First-principles data

Compound & Space group & Theory & Result & expt. \\
\hline
Co$_{2}$Fe$_{6}$N & I4/mmm, No. 139 & DFT (r2SCAN) & electronic density of states at the Fermi level N(E$_{F}$) 0.42 per eV per atom & - \\
ordered KLi$_{2}$Sb$_{0.5}$P$_{0.5}$ & Pmm2, No. 25 & DFT (r2SCAN) & computed E$_{gap}$ 1.18 eV & - \\
cerium oxyselenide & P$\bar{3}$m1, No. 164 & DFT (r2SCAN) & energy above the convex hull 0.0 meV atom⁻¹; atomisation energy per atom 6.55 eV/atom; crystallographic density D$_{x}$ 6.51 g cm⁻³ & - \\
CsLi2(NH2)3 & Cmcm & r2SCAN+rVV10 & second-order elastic constant C$_{11}$ 40.3 GPa; second-order elastic constant C$_{12}$ 15.0 GPa; second-order elastic constant C$_{13}$ 14.3 GPa; second-order elastic constant C$_{22}$ 36.1 GPa; second-order elastic constant C$_{23}$ 13.7 GPa; second-order elastic constant C$_{33}$ 50.5 GPa & - \\
Ag6ThF12 & R-3 & DFT (r2SCAN) & mean Bader basin volume V$_{Bader}$ of Ag 18.5 Å³; mean Bader basin volume V$_{Bader}$ of Th 18.5 Å³; mean Bader basin volume V$_{Bader}$ of F 14.6 Å³ & - \\
B-type thulium oxide & - & DFT (r2SCAN) & Bader partial charge averaged over Tm sites 2.16 e; Bader partial charge averaged over O sites -1.44 e & - \\
BaPd3As2 & C2/m & DFT (r2SCAN) & ratio of absorption cross-section to particle volume for a small sphere suspended in water at wavelengths of 400 to 700 nm 25 μm²/μm³; ratio of absorption cross-section to particle volume for a small sphere suspended in water at wavelengths of 700 to 1350 nm 6.9 μm²/μm³ & - \\
Fe6CoGe & R-3m & DFT (r2SCAN) & μ_Co 2.04 μ_B; μ_Ge -0.07 μ_B & - \\
CoSrI$_{4}$ & I4$_{1}$/amd, No. 141 & r2SCAN+U+rVV10 & mean Bader basin volume V$_{Bader}$ of Sr 20.5 Å³; mean Bader basin volume V$_{Bader}$ of Co 15.5 Å³; mean Bader basin volume V$_{Bader}$ of I 52.4 Å³ & - \\
C$_{9}$H$_{16}$N$_{2}$O$_{4}$S & P2$_{1}$, No. 4 & r2SCAN+rVV10 & crystallographic density D$_{x}$ 1.56 g cm⁻³ & - \\
PbSr$_{2}$Li$_{4}$Ge & Pmm2, No. 25 & DFT (r2SCAN) & formation energy from the elements -0.50 eV/atom & - \\
C$_{12}$H$_{16}$B$_{2}$Mg & P2$_{1}$/c, No. 14 & r2SCAN+rVV10 shifted to the HSE06 gap & refractive index n along [010] at λ = 589 nm 1.73; refractive index at 589 nm at 16° to the c axis 1.76; 589 nm refractive index along an indicatrix axis inclined at 27° to a 1.88 & - \\
AuRbO & I4/mmm, No. 139 & DFT (r2SCAN) & ratio of bulk modulus to shear modulus 2.37; longitudinal wave velocity 2.65 km/s; transverse wave speed c$_{T}$ 1.37 km/s; Debye velocity 1.54 km/s; Debye temperature T$_{D}$ 159 K; κ$_{min}$ 0.36 W/mK & - \\
CsRbKI3 & P21/m & r2SCAN+rVV10 & formation energy from the elements -1.69 eV/atom & - \\
Ac3Cu2MnO9 & P-3m1 & r2SCAN+U shifted to the HSE06 gap & ordinary refractive index at 589 nm 2.18; refractive index n$_{c}$ at 589 nm 3.16 & - \\
CoZrB$_{4}$ & Pbam, No. 55 & DFT (r2SCAN) & volume per atom 8.7 A^3/atom & - \\
C$_{3}$H$_{5}$ClN$_{4}$O$_{4}$ & P2$_{1}$/c, No. 14 & r2SCAN+rVV10 & volume per atom 10.4 A^3/atom & volume 10.99 Å³/atom (150 K, diffraction) \\
GaNbTa$_{6}$ & Pm$\bar{3}$, No. 200 & DFT (r2SCAN) & Ga 4p PDOS per atom integrated over occupied states 2.6; band center ε_4p − E$_{F}$ of occupied Ga states -2.97 eV & - \\
InPd$_{9}$Sb$_{2}$ & P4/mmm, No. 123 & DFT (r2SCAN) & bulk elastic modulus 162 GPa & - \\
ordered SnAs$_{0.5}$P$_{0.5}$ & Amm2, No. 38 & DFT (r2SCAN) & lightness in the CIE L*a*b* color space 80; color coordinate a* -2; CIELAB b* (+ yellow, − blue) -7; CIELAB chroma 7 & - \\
InCaGe & C2/m, No. 12 & DFT (r2SCAN) & imaginary dielectric function ε$_{2}$ (interband only) at 0.5 eV 17; imaginary dielectric function ε$_{2}$ (interband only) at 0.75 eV 17; imaginary dielectric function ε$_{2}$ (interband only) at 1 eV 16; imaginary dielectric function ε$_{2}$ (interband only) at 1.25 eV 24; imaginary dielectric function ε$_{2}$ (interband only) at 1.5 eV 31; imaginary dielectric function ε$_{2}$ (interband only) at 2 eV 27 & - \\
Rb2Mn2C12O12·2H2O & P21/c & hybrid DFT (HSE06) & computed minimum direct band gap 3.39 eV & - \\
Cu2Zn3 & Fdd2 & DFT (r2SCAN) & ε$_{1}$ at 633 nm -11; imaginary part of the relative permittivity at 633 nm 29 & - \\
PuTl$_{4}$S$_{4}$ & C2/m, No. 12 & r2SCAN+rVV10 & μ_Pu 4.06 μ_B & - \\
Au$_{2}$Ti$_{5}$C$_{3}$ & R$\bar{3}$m, No. 166 & DFT (r2SCAN) & imaginary dielectric function ε$_{2}$ (interband only) at 3 eV 12; imaginary dielectric function ε$_{2}$ (interband only) at 5 eV 11 & - \\
Rh$_{6}$NiW & C2/m, No. 12 & DFT (r2SCAN) & distance between nearest rhodium atoms 2.66 Å; first-neighbor distance r(Ni–Rh) 2.67 Å; first-neighbor distance r(W–Rh) 2.68 Å & - \\
Ag$_{5}$DyBa$_{2}$S$_{6}$ & C2/m, No. 12 & DFT (r2SCAN) & first-neighbor distance r(Ag–S) 2.39 Å; first-neighbor distance r(Dy–S) 2.77 Å; first-neighbor distance r(Ba–S) 3.16 Å & - \\
FeB-type manganese monoboride & Pnma, No. 62 & DFT (r2SCAN) & lightness in the CIE L*a*b* color space 80; color coordinate a* -1; CIELAB b* (+ yellow, − blue) 5; CIELAB chroma 6 & - \\
Mg3Ag4Zn & I4/mmm & DFT (r2SCAN) & volume per atom 17.3 A^3/atom & - \\
Ni$_{2}$CoCa$_{4}$C$_{5}$ & C2/m, No. 12 & DFT (r2SCAN) & Bader partial charge averaged over Ca sites 1.44 e; Bader partial charge averaged over Co sites 0.05 e; Bader partial charge averaged over Ni sites -0.29 e; Bader partial charge averaged over C sites -1.04 e & - \\
Ir2Cu & P-3m1 & DFT (r2SCAN) & Bader partial charge averaged over Ir sites -0.13 e; Bader partial charge averaged over Cu sites 0.27 e & - \\
RhBaH$_{3}$ & C222$_{1}$, No. 20 & DFT (r2SCAN) & formation energy from the elements -0.56 eV/atom & - \\